Computed values

Sn1 Sr1 Zn1 (space group P6₃/mmc, no. 194) by r2SCAN meta-GGA -> DOS within ~0.2 eV of EF 0.207 states/eV per atom
As1 Ga1 S4 (space group I-4, no. 82) by DFT (PBEsol) -> CBM effective mass 0.68 m_0
PdSiTe (space group F-43m) by PBEsol+DMFT -> theoretical bandgap energy 0.00 eV
Hf2 N1 Ti1 (space group Cmmm, no. 65) by r²SCAN+SOC -> cell volume per atom 16.4 A^3/atom
As1 Cu1 Na2 S4 (space group I-42m, no. 121) by DFT (PBEsol) -> cell volume per atom 22.4 A^3/atom
Al1 As1 Se1 Si1 (space group P3m1, no. 156), +2% uniaxial strain parallel to [11-20] by optB88-vdW -> theoretical bandgap energy 0.79 eV
Pd1 Sb3 Zr2 (space group P-4m2, no. 115), under biaxial strain of +1.5% in the (001) plane by r2SCAN meta-GGA (remark: without LO-TO splitting) -> highest optical phonon frequency at Γ 185 cm^-1
Ti3AlC (space group Pm-3m), +1.5% uniaxial strain along [110] by r2SCAN meta-GGA (remark: without LO-TO splitting) -> highest optical phonon frequency at Γ 698 cm^-1
wurtzite BP (space group P63mc) by r²SCAN+D3(BJ) -> relative permittivity εr (electronic contribution, averaged over directions) 8.674; vs experimental value: BP (zinc-blende, F-43m): electronic permittivity = 8.2
WTa2Mo3 (space group Cmm2) by WC -> cell volume per atom 16.2 A^3/atom
Al1 In3 Sb4 (space group Pm, no. 6) by RS-DDH -> theoretical direct band gap 0.454 eV
Ag1 P1 Sr1 (space group P6₃/mmc, no. 194) by HSE06 hybrid DFT -> cell volume per atom 23.4 A^3/atom; vs experimental value: volume = 23.09 Å³/atom (diffraction)